Simulation summary

When C20H16 (P-1) at ambient pressure is measured, the volume is 9.36 Å³/atom (143 K, diffraction). C$_{20}$H$_{16}$ (space group P$\bar{1}$, #2) (at 3 GPa) was studied in r2SCAN+D3(BJ) (remark: doubtful: the cell isn't fully relaxed), where its mean atomic volume equals 7.8 Å³/atom.
Within r²SCAN, NiAu (space group Pm$\bar{3}$m, #221) (with the lattice vectors of PdAu) is found to have a DOS within ~0.2 eV of E$_{F}$ of 1.273 states/eV per atom, an average Fermi velocity of 2.756 10⁵ m/s, a spin polarization near E$_{F}$ of -75.51 % and a maximum local spin moment of 0.738 μB.
Within BLYP, Sr2AlNbO6 (space group C2/m) is found to have a calculated band gap of 2.88 eV.
Within HSE12, Pt$_{7}$Ni$_{5}$ (space group Pmm2, #25) (+2% biaxial (010) strain at constant perpendicular cell length) is found to have a calculated band gap of 0.00 eV.